Computed values

ZnHgMg2S4 (No. 121) by HSEsol -> volume 22.1 Å3/atom
Pt4Co (No. 87) by PET-OMat-S (machine-learned potential) -> volume 14.9 Å3/atom
GaIn4P4Sb (No. 44) by r²SCAN -> volume 26.3 Å3/atom
LuScGe2 (Pm) by SOGGA -> volume 19.4 Å3/atom
CuPd6Fe2 (No. 69) by PET-OMat-S (machine-learned potential) -> volume 14.4 Å3/atom
RuYSi (No. 129) by PET-OMAD-S (machine-learned potential) -> volume 18.7 Å3/atom
InPd (No. 198) by r²SCAN -> volume 17.9 Å3/atom
Sr2SH2 (No. 164) by r2SCAN-L -> volume 20.9 Å3/atom
RhAsSe (No. 198) by SCAN0 -> volume 17.1 Å3/atom
Zn3Sr (No. 12) by r²SCAN -> volume 20.2 Å3/atom
Sn6Se3S2 (No. 12) by GGA-PBEsol -> volume 25.2 Å3/atom
Ga2AlPAs2 (No. 12) by r²SCAN -> volume 18.0 Å3/atom
Cr3Si-type PtV3 by HSE03 -> volume 13.5 Å3/atom; vs measured: volume 13.89 Å³/atom (diffraction)
rubidium calcium trichloride (No. 127) by HSE -> volume 30.8 Å3/atom
RhIn3Na4Se8 (No. 166) by GGA-PBEsol -> volume 22.9 Å3/atom
FeUSi (No. 62) by GGA-PBEsol -> volume 14.8 Å3/atom; vs measured: volume 16.23 Å³/atom (diffraction)
magnesium zirconium trioxide (No. 62) by HSE -> volume 11.4 Å3/atom
Bi2SrBa3S (No. 71) by HSE -> volume 42.5 Å3/atom
CoCrV2 (No. 123) by r²SCAN (remark: doubtful) -> volume 12.1 Å3/atom
La4H8BrCl3 (No. 6) by r2SCAN+D3(BJ) -> volume 17.6 Å3/atom
PtV5C2 (No. 71) by MACE-MPA-0 (machine-learned potential) -> volume 11.5 Å3/atom
AuSrP (No. 187) by r²SCAN -> volume 23.1 Å3/atom
rutile titanium(IV) oxide by HSE -> volume 10.3 Å3/atom; vs measured: volume 10.39 Å³/atom (diffraction)
Hg4S2SeTe (Amm2) by GGA-PBEsol -> volume 28.6 Å3/atom
Zr5HfO6 (No. 189) by MACE-MPA-0 (machine-learned potential) (remark: doubtful: it relaxed to a cell whose proportions differ from the given one's by over 8%) -> volume 13.2 Å3/atom
Ti6Al2C (Fm-3m) by mBEEF -> volume 15.3 Å3/atom
HgAu4Hf (No. 12) by HSE -> volume 18.8 Å3/atom
Ru3MoGe4 (No. 146) by GGA-PBEsol -> volume 14.3 Å3/atom
Al4GaInSc6N12 (No. 8) by r²SCAN -> volume 12.9 Å3/atom
Ni2CoCr (No. 123) by GGA-PBEsol (remark: doubtful) -> volume 10.5 Å3/atom
Mg2Ge3O8 (No. 12) by WC -> volume 10.6 Å3/atom
Al2Ga4PSb5 (No. 146) by PET-OMat-S (machine-learned potential) -> volume 28.5 Å3/atom